We ran DFT-LDA on CdSiP₂ chalcopyrite and found that its volume per atom is 20.5 Å³/atom.
We ran AM05 on SnGeC₂ [No. 65] and found that its volume per atom is 14.8 Å³/atom.
When HfSnO₄ [No. 11] is calculated with GGA-PBEsol, the volume per atom is 11.4 Å³/atom.
We ran GFN1-xTB (tight binding) on B2PAs [P-4m2] and found that its volume per atom is 12.5 Å³/atom.
We ran r²SCAN+SOC on BaCaZn [No. 129] and found that its volume per atom is 36.3 Å³/atom.
We ran PET-OMAD-S (machine-learned potential) on Ge₅SSe₃Te [No. 160] (+1% (0001) biaxial strain) and found that its volume per atom is 22.4 Å³/atom.
We ran GGA-PBEsol on LiSr2NTe [P4/mmm] and found that its volume per atom is 23.0 Å³/atom.
We ran r²SCAN on Ta4W [I4/m] and found that its volume per atom is 17.6 Å³/atom.
We ran BEEF-vdW on Li₄SrBi₂ [No. 166] and found that its volume per atom is 25.0 Å³/atom.
We ran LDA+U on CdSnSeO₆ [No. 149] and found that its volume per atom is 11.7 Å³/atom.
We ran GGA-PBEsol on ScInAl2N4 [P-4m2] (-1.2% biaxial strain in the (100) plane) and found that its volume per atom is 12.3 Å³/atom.
When Mg4CdTe5 [R3m] is calculated with GGA-PBEsol, the volume per atom is 33.6 Å³/atom.
When TiNi₃Pt [No. 8] is calculated with EAM (force field), the volume per atom is 12.6 Å³/atom.
We ran OFR2 on Sc₂CS [No. 122] and found that its volume per atom is 17.2 Å³/atom.
We ran GGA-PBEsol on In₂GaAlAs₄ [No. 8] and found that its volume per atom is 25.3 Å³/atom.
When spinel CdAl₂O₄ [No. 227] is calculated with r²SCAN+D3(BJ), the volume per atom is 10.4 Å³/atom.
We ran GGA-PBEsol on Pb₃ZnSTe₃ [No. 38] and found that its volume per atom is 30.9 Å³/atom.
When HfNbV₂C₄ [No. 65] is calculated with PET-MAD-S 1.6 (machine-learned potential), the volume per atom is 10.5 Å³/atom.
We ran GGA-PBEsol on MgZn3Te4 [Amm2] and found that its volume per atom is 30.8 Å³/atom.
When Ca5MgS6 [C2/m] is calculated with GGA-PBEsol, the volume per atom is 21.5 Å³/atom.
When TiHfIr₂ [No. 123] is calculated with DFT-LDA, the volume per atom is 15.3 Å³/atom.
We ran r²SCAN on RbKAg₂Te₂ [No. 164] and found that its volume per atom is 33.1 Å³/atom.
We ran HISS+SOC on Ti₂In [No. 63] and found that its volume per atom is 18.1 Å³/atom.
When In₃AlP₂As₂ [No. 160] is calculated with GGA-PBEsol, the volume per atom is 25.4 Å³/atom.
We ran PET-OMAD-S (machine-learned potential) on Pd4Zn2InSn [P4/mmm] and found that its volume per atom is 15.5 Å³/atom.
We ran rev-vdW-DF2 on WPt₂Cu [No. 123] (+0.75% (100) biaxial strain) and found that its volume per atom is 14.6 Å³/atom.
We ran DFT-LDA on Ag₂SiS₃ [No. 44] and found that its volume per atom is 19.9 Å³/atom.
We ran r²SCAN on LaCu₂Pt₃ [No. 65] and found that its volume per atom is 17.4 Å³/atom.
We ran PET-OMat-S (machine-learned potential) on ScZr₂MgN [No. 123] (+2.4% (001) biaxial strain) and found that its volume per atom is 19.0 Å³/atom.
When LaSc₂InN₄ [No. 139] is calculated with r²SCAN, the volume per atom is 13.8 Å³/atom.
When TiNbW₂N₄ [No. 38] is calculated with AM05, the volume per atom is 10.0 Å³/atom.
We ran DFT-LDA on CsSnI3 [I4/mcm] and found that its volume per atom is 43.6 Å³/atom. When CsSnI3 (Pnma) is measured, the volume is 43.59 Å³/atom (300 K, diffraction).